DFT results

Crystal & Symmetry & System & experimental value & Method & Volume [Å³ per atom] \\
\hline
MgTaRh2 & I4/mmm & - & - & r2SCAN+SOC & 15.2 \\
Se2S & C2 & - & - & rev-vdW-DF2 & 24.8 \\
AgHg₂AlTe₄ & I4̄2m & at 1.5 GPa & - & OFR2 & 31.3 \\
C₂ClNO & P1̄ & at 1.5 GPa & - & PBEsol+D3(BJ) & 14.6 \\
Ca₂AuCu & P4/mmm & - & - & rev-vdW-DF2 & 22.8 \\
Co₂AlSi₂ & P3̄m1 & - & - & HSE06 & 11.9 \\
L12 TiIr3 & Pm-3m & at 20 GPa & TiIr3 (Pm-3m) at ambient pressure: volume = 14.21 Å³/atom (diffraction) & r2SCAN & 13.5 \\
MgCu₆In & P6̄m2 & - & - & PET-OMAD-S (machine-learned potential) & 13.3 \\
TiZrSnSe₆ & R3 & - & - & BEEF-vdW & 27.7 \\
Cd₂SSe & I4₁/amd & (001) biaxial strain, ε = +1.5% & - & HISS & 21.8 \\
wurtzstannite Cu₂HgGeS₄ & - & - & Cu2HgGeS4 (I-42m): volume = 19.84 Å³/atom (diffraction) & PBEsol & 19.5 \\
Ti₄AlN₂S & P6̄m2 & - & - & HSE12s & 12.3 \\
RuAl2 & Fddd & +0.5% biaxial strain in the (100) plane & - & rev-vdW-DF2 & 14.1 \\
Ge₂N₂O & Cmc2₁ & - & volume = 13.68 Å³/atom (diffraction) & LDA & 13.3 \\
MgSnPBi & I2₁2₁2₁ & - & - & LDA & 29.1 \\
MoCr₅ & C2/m & - & - & HSE06 & 11.9 \\
C15 ZrCo₂ & Fd3̄m & uniaxial [001] strain of +0.8% & unstrained ZrCo2 (Fd-3m): volume = 13.89 Å³/atom (diffraction) & EAM (force field) & 13.9 \\
Rh₃Pd₃Zn₃InGa₂ & Cmm2 & - & - & HSE06 & 14.4 \\
AuPt & P6̄m2 & - & - & mBEEF & 19.5 \\
CoPt2Al4 & R-3m & +2.4% biaxial strain in the (0001) plane & - & AM05 & 14.9 \\
AuH₄WNS₄ & I4̄ & - & - & SCAN+rVV10 & 16.1 \\
zinc-blende GaAs & F-43m & - & volume = 22.59 Å³/atom (diffraction) & SevenNet-0+D3(BJ) (machine-learned potential) & 22.9 \\
PtNi₂ & Cmcm & - & - & r2SCAN+rVV10 & 12.2 \\
delafossite AgAlO₂ & R3̄m & (0001) biaxial strain, ε = +1.6% & unstrained AgAlO2 (P63/mmc): volume = 11.09 Å³/atom (diffraction) & r2SCAN & 11.3 \\
VPt₂Se₄Te₂ & C2/m & - & - & rVV10 & 23.8 \\
HfTiV4 & F-43m & - & - & LDA & 14.6 \\
β-CoGa & - & (111) biaxial strain, ε = +2% & unstrained CoGa (Pm-3m): volume = 11.98 Å³/atom (diffraction) & HSE06 & 11.7 \\
ZnYGaSn & Pmmm & - & - & LDA & 19.5 \\
TiCo₄Cu₃ & I4/mmm & - & - & PET-OMat-S (machine-learned potential) & 11.7 \\
HfPdAgAl & F4̄3m & at 10 GPa & - & LDA & 15.3 \\
SrIrZn₂ & R3m & (0001) biaxial strain, ε = -3% & - & HSE12s & 21.6 \\
In₂GaN₃ & I4̄m2 & - & - & PBEsol & 14.0 \\